{"formula": "In4HgAs4Se", "sg": "No. 160", "case": "Co interstitial", "xc": "the study of a defect (r2SCAN+rVV10, against HSE06's band edges)", "ΔEf of the defect at midgap under optimal growth conditions for its formation [eV]": 2.32, "formation energy of the interstitial with the Fermi level at midgap, referenced to the pure element [eV]": 1.10}
{"formula": "Cd4HgTe5", "sg": "No. 82", "xc": "r2SCAN+rVV10", "average volume per atom [A^3/atom]": 34.6}
{"formula": "Ti2PdO6", "sg": "No. 136", "xc": "r2SCAN+U", "bulk modulus B0 [GPa]": 232}
{"formula": "NiLi2O3", "sg": "No. 12", "xc": "r²SCAN", "hole polaron level above the VBM [eV]": 0.44, "self-trapping energy EST of a hole [eV]": 0.006}
{"formula": "Fe2Ge3O8 (100)", "sg": "No. 12", "xc": "the study of adsorption in HSE06 (starting from r2SCAN's structures)", "E_ads of CO (HSE06) [eV]": -0.64, "E_ads of H2O (HSE06) [eV]": -0.68, "HSE06-calculated ΔΔE_ads(CO − H2O) [eV]": 0.04}
{"formula": "BeZnSe2", "sg": "No. 122", "xc": "the Wannier-Mott model (on r2SCAN's masses and permittivity)", "remark": "by the Wannier-Mott model", "calculated exciton binding energy Eb accounted for in the optical band gap [eV]": 0.05}
{"formula": "Ba4Nb4O11", "sg": "P4/mmm", "xc": "r²SCAN", "E_form [eV atom⁻¹]": -2.94}
{"formula": "orthorhombic SnPd2 (100)", "xc": "the study of adsorption in HSE06+D4 (starting from r2SCAN's structures)", "adsorption energy of hydrogen from HSE06 with the D4 dispersion correction [eV]": -0.10, "energy of adsorption of CO from the D4-corrected HSE06 hybrid functional [eV]": -1.28, "ΔΔE_ads(H − CO) with the D4-corrected HSE06 hybrid functional [eV]": 1.18}
{"formula": "ZnCuAgSiTe4", "sg": "No. 82", "xc": "r2SCAN with spin-orbit coupling", "valley splitting Δv of the valence band edge at the r²SCAN level [meV]": 0.000}
{"formula": "Sr3WO6 (tristrontium tungstate)", "sg": "No. 148", "case": "(21-34) slab", "xc": "r²SCAN", "surface energy [J/m^2]": 0.85}
{"formula": "KSi2P3", "sg": "No. 15", "case": "Co replacing Si", "xc": "the study of a defect (r2SCAN, against HSE06's band edges)", "ΔEf of the defect at midgap under optimal growth conditions for its formation [eV]": 2.28}
{"formula": "Al2NbTi3 (11-20)", "sg": "No. 164", "xc": "RPBE", "ΔE_N (RPBE) [eV]": -2.37}
{"formula": "ZnSr2P2", "sg": "No. 36", "xc": "HSEsol", "average volume per atom [A^3/atom]": 24.6}
{"formula": "MoTbO4Cl", "sg": "No. 12", "xc": "r²SCAN", "volumetric mass density [g/cm3]": 4.83, "energy relative to competing phases [meV atom⁻¹]": -38}
{"formula": "PdCa3Ge3", "sg": "No. 63", "xc": "r²SCAN", "volumetric mass density [g/cm3]": 4.70, "energy relative to competing phases [meV atom⁻¹]": 40, "cohesive energy of the solid [eV atom⁻¹]": 3.89, "electronic density of states at the Fermi level N(EF) [per eV per atom]": 0.34}
{"formula": "Mg2Al2Te2S3", "sg": "P-3m1", "xc": "HSE06", "calculated band gap [eV]": 3.08}
{"formula": "La2SnSb", "sg": "R-3m", "xc": "r2SCAN, harmonic", "r2SCAN frequency of the lowest optical mode at Γ (negative values denote imaginary frequencies) [cm^-1]": 91, "highest Γ-point phonon frequency without LO-TO splitting (r2SCAN) [cm^-1]": 128, "lowest wavenumber of the cell-doubling phonons calculated with r2SCAN (negative if imaginary) [cm^-1]": 42, "frequency of the most unstable phonon mode from r2SCAN (negative, or 0 if all modes are stable) [cm^-1]": 0, "highest frequency in the r²SCAN phonon dispersion [cm^-1]": 143, "phonon DOS centroid (r2SCAN) [cm^-1]": 97}
{"formula": "MgZrIn", "sg": "Amm2", "xc": "r²SCAN", "bulk modulus B0 [GPa]": 78}
{"formula": "TcZr7Hf8O32", "sg": "No. 1", "xc": "r²SCAN", "bulk modulus B0 [GPa]": 185}
{"formula": "alpha-caustic soda", "xc": "HSE06", "calculated direct gap Eg^dir [eV]": 4.92}
{"formula": "stibnite Sb2S3", "sg": "Pnma", "xc": "r2SCAN+rVV10", "E_form [eV atom⁻¹]": -0.32, "experiment": "formation enthalpy = -157.7 kJ/mol (298 K)"}
{"formula": "iridarsenite (iridium diarsenide)", "sg": "No. 14", "xc": "HSE06", "average volume per atom [A^3/atom]": 17.4, "experiment": "volume = 17.34 Å³/atom (diffraction)"}
{"formula": "SnGa2Te (110)", "sg": "No. 122", "xc": "band alignment in G0W0 (on r2SCAN's bands)", "G₀W₀ ionisation potential (IP) [eV]": 5.09, "G0W0 electron affinity [eV]": 4.44, "E_CBM − E(H⁺/H₂) at pH 7 (G0W0, vacuum energy scale) [eV]": -0.42, "hole driving force for water oxidation (G0W0, pH 7) [eV]": -0.16, "lesser of the water reduction and oxidation margins at pH 7 from G_0W_0 band edges of the most stable face [eV]": -0.42}
{"formula": "Ru2NbTi (221)", "sg": "No. 225", "xc": "r2SCAN+rVV10", "E_vac − EF [eV]": 4.13}
{"formula": "SnGa2MgN4", "sg": "No. 121", "xc": "HSE06", "hole Fermi surface complexity factor (HSE06)": 2.9, "minimum effective mass of holes over all directions at the HSE06 level [m0]": 1.09, "largest principal hole effective mass (HSE06) [m0]": 1.12, "smallest HSE06-calculated vertical energy distance from the hole band to the next band near the VB edge [eV]": 0.01, "assured hole Fermi surface complexity factor (HSE06)": 2.9, "assured HSE06 hole DOS effective mass [m0]": 2.23}
{"formula": "Ga2Ag3Ba", "sg": "No. 63", "xc": "r²SCAN", "bulk modulus B0 [GPa]": 58}
{"formula": "Nb6InTe8 (10-10)", "sg": "No. 174", "xc": "RPBE", "ΔE_H (RPBE) [eV]": -0.87}
{"formula": "Ti15GeO32", "sg": "No. 115", "xc": "r2SCANh", "volumetric mass density [g/cm3]": 4.01}
{"formula": "InTaO4", "sg": "C2/c", "case": "(010) surface", "xc": "r²SCAN", "χ (semilocal DFT) [eV]": 4.52, "ionisation energy I at the semilocal level [eV]": 8.05}
{"formula": "As2Se5 (diarsenic pentaselenide)", "sg": "No. 2", "case": "(101) slab", "xc": "r²SCAN", "surface energy [J/m^2]": 0.16}
{"formula": "Cu7AgP8N16 (114)", "sg": "No. 82", "xc": "PBEsol", "remark": "may be polar", "surface energy [J/m^2]": 1.62}
{"formula": "FeGe2 (iron digermanide)", "sg": "No. 140", "case": "(110) slab, slab: large", "xc": "r²SCAN", "OH adsorption energy (r2SCAN) [eV]": -0.30}